Computed values

Within HSE06, MgW6O12 in R-3 is found to have a theoretical lowest direct bandgap of 2.17 eV.

In experiments on SiO2 (P42/mnm), the optical gap is 8.75 eV (single crystal, 290 K, optical absorption threshold). Within HSE06, SiO2 in P2/m is found to have a theoretical lowest direct bandgap of 7.42 eV.

LiAgSiS3 in Cc was studied in HSE06, where its theoretical lowest direct bandgap equals 3.67 eV.

Within HSE06, Ga4Al2SbAs5 in P3m1 is found to have a theoretical lowest direct bandgap of 0.53 eV and a theoretical E_gap with SO coupling of 0.29 eV.

Within HSE06, Ag6Re2O8TeS in P2_1 is found to have a theoretical lowest direct bandgap of 2.14 eV and a theoretical E_gap with SO coupling of 2.01 eV.

Within HSE06, SrCaSi in Pnma is found to have a theoretical lowest direct bandgap of 0.84 eV and a theoretical E_gap with SO coupling of 0.83 eV.

Within HSE06, CsNaMg8Sb2Te6 in P-3m1 is found to have a theoretical lowest direct bandgap of 1.74 eV and a theoretical E_gap with SO coupling of 1.53 eV.

LiPr2TaO6 in P2_1/c was studied in HSE06 (remark: 4f levels left out), where its theoretical lowest direct bandgap equals 5.65 eV.

Within HSE06, Li4MgZn2S5 in P-4m2 is found to have a theoretical lowest direct bandgap of 3.79 eV.

Ga2ZrO5 in Cmcm was studied in HSE06, where its theoretical lowest direct bandgap equals 5.32 eV.

SrHfN2 in P6_3/mmc was studied in HSE06, where its theoretical lowest direct bandgap equals 2.03 eV and its theoretical E_gap with SO coupling equals 1.44 eV.

Within HSE06, BaReO3 in Pm-3m is found to have a theoretical lowest direct bandgap of 2.84 eV and a theoretical E_gap with SO coupling of 2.20 eV.

RbPbF3 in Pnma was studied in HSE06, where its theoretical lowest direct bandgap equals 4.61 eV, its theoretical density equals 5.47 g/cm³ and its formation energy with respect to competing phases equals 9 meV atom⁻¹.

Within HSE06, Zn9Se8Cl2 in P-4m2 is found to have a theoretical lowest direct bandgap of 2.64 eV.

Within HSE06, V2SiO4 in Pmma is found to have a theoretical lowest direct bandgap of 2.67 eV.

In the lab, Bi4O7 (P-1) shows a band gap of 1.82 eV (powder, UV-vis diffuse reflectance). Bi4O7 in P-1 was studied in HSE06, where its theoretical lowest direct bandgap equals 2.29 eV and its theoretical E_gap with SO coupling equals 2.13 eV.